First-principles data

* LiZnSb in P4/nmm: r²SCAN (remark: doubtful) average DOS within approximately ±0.2 eV of the Fermi level 0.045 states/eV per atom
* NbMoN2 in No. 164, ε_biax = +1% in the (10-10) plane: LAK average DOS within approximately ±0.2 eV of the Fermi level 0.383 states/eV per atom, mean Fermi speed 6.101 10⁵ m/s
* HfVO4 in No. 119, in the TiVO4 lattice: GGA-PBEsol average DOS within approximately ±0.2 eV of the Fermi level 0.452 states/eV per atom, degree of spin polarisation around EF 86.30 %, highest spin moment of any atom 0.833 μ_B
* Hf2RuNb2N5 in R3m: r²SCAN (remark: doubtful) average DOS within approximately ±0.2 eV of the Fermi level 0.247 states/eV per atom
* InGa4AsSb4 in No. 160: r²SCAN (remark: doubtful) average DOS within approximately ±0.2 eV of the Fermi level 0.033 states/eV per atom
* PdAu2Sn in No. 225: SCAN average DOS within approximately ±0.2 eV of the Fermi level 0.410 states/eV per atom, mean Fermi speed 8.734 10⁵ m/s
* MoGeSi in No. 107, [110] axis strained uniaxially by +3%: DFT-LDA (remark: doubtful) average DOS within approximately ±0.2 eV of the Fermi level 0.142 states/eV per atom
* 1T-niobium ditelluride in No. 164, ε_biax = +3% in the (0001) plane: vdW-DF-C09 average DOS within approximately ±0.2 eV of the Fermi level 0.731 states/eV per atom, mean Fermi speed 3.909 10⁵ m/s, average in-plane stress (tensile positive) 3.119 GPa
* 1T-palladium ditelluride: r²SCAN average DOS within approximately ±0.2 eV of the Fermi level 0.459 states/eV per atom, mean Fermi speed 7.022 10⁵ m/s
* PtNiSi2 in No. 31, [010] axis strained uniaxially by +0.5%: AM05 average DOS within approximately ±0.2 eV of the Fermi level 0.262 states/eV per atom
* CdFeOS in No. 160: optB88-vdW (remark: doubtful: the average over energy may be far from the value at the Fermi level itself, and can even change the other way) average DOS within approximately ±0.2 eV of the Fermi level 0.697 states/eV per atom
* WP2 (tungsten diphosphide) in No. 12, at 6 gigapascals: r²SCAN average DOS within approximately ±0.2 eV of the Fermi level 0.244 states/eV per atom
* NiCuAl4 in No. 123: vdW-DF-cx (remark: doubtful: the k-mesh, or the interpolation on it, may be too coarse) average DOS within approximately ±0.2 eV of the Fermi level 0.335 states/eV per atom
* CaMnBi2 in No. 129: r²SCAN (remark: not the ground state) average DOS within approximately ±0.2 eV of the Fermi level 0.526 states/eV per atom, degree of spin polarisation around EF -24.68 %, highest spin moment of any atom 4.139 μ_B; vs lab value: ordered moment = 3.73 μB (for Mn, at 10 K, by neutron diffraction, on a powder)
* Nd2ZnO4 in No. 139: GGA-PBE (remark: doubtful) average DOS within approximately ±0.2 eV of the Fermi level 0.256 states/eV per atom, degree of spin polarisation around EF 81.68 %
* In2Ga2SeTe3 in Pmm2, at 1.5 GPa: vdW-DF2 average DOS within approximately ±0.2 eV of the Fermi level 0.388 states/eV per atom